| Formula | Symmetry | System | Method | Remark | Result | experiment |
|---|---|---|---|---|---|---|
| YNbO4 | P-4m2 | at 4 GPa | GGA-PBEsol | - | lattice parameter along the a axis 3.536 Å; length of lattice vector c 5.292 Å; mass per unit volume 6.168 g/cm³; mean nearest-neighbour distance 2.085 Å; minimum first-shell coordination distance d_min of Y 2.158 Å; distance from yttrium to the furthest atom in its first coordination sphere 2.158 Å | YNbO4 (C2/c) at ambient pressure: density 5.52 g/cm³ |
| cubic cesium manganese fluoride | Pm-3m | - | GGA-PBE | not the ground state | formation energy per atom -2.5 eV atom⁻¹ | - |
| ordered GaP0.25As0.75 | I-42m | -3% equibiaxial strain in (001) | GGA-PBE | - | lattice strain perpendicular to the (001) planes 2.487 % | - |
| zinc-blende aluminum antimonide | - | +3% axial strain in the [001] direction | GGA-PBEsol | - | theoretical minimum direct band gap 1.295 eV | unstrained AlSb (F-43m): smallest direct gap 2.22 eV |
| VLi3Te3S | R3m | - | SevenNet-l3i5 (machine-learned potential) | - | C44 5.91 GPa | - |
| ZnKP | P63/mmc | - | revPBE | without LO-TO splitting | highest Γ-point phonon frequency 295 cm^-1 | - |
| Sn2Ni4As2O13 | Imm2 | - | PBE+U | - | net spin moment 0.0 μB per atom | - |
| GeSb2Te4 (GST124) | I-4m2 | external pressure of 4 GPa | DFT-LDA | - | lattice parameter along the a axis 5.862 Å; length of lattice vector c 11.48 Å; mass per unit volume 6.957 g/cm³; mean nearest-neighbour distance 2.877 Å | GeSb2Te4 (stable, layered, R-3m) at ambient pressure: density 6.467 g/cm³ (calculated from lattice parameters) |
| NiPdGeSi | P4mm | -0.8% equibiaxial strain in (100) | GGA-PBEsol | - | average volume per atom 13 A^3/atom | - |
| AlB3N4 | Pmm2 | external pressure of 2 GPa | PBE+D3(BJ) | - | distance from boron to the furthest atom in its first coordination sphere 1.576 Å; dilatation ΔV/V -5.452 % | - |
| Ti2CaSrO6 | Cmmm | - | r2SCAN meta-GGA | - | CBM effective mass 0.61 m₀ | - |
| 2H-aluminum nitride | - | +1.5% axial strain in the [11-20] direction | MACE-MPA-0+D3(BJ) (machine-learned potential) | - | average volume per atom 10 A^3/atom | unstrained AlN (P63mc): volume 10.43 Å³/atom (diffraction) |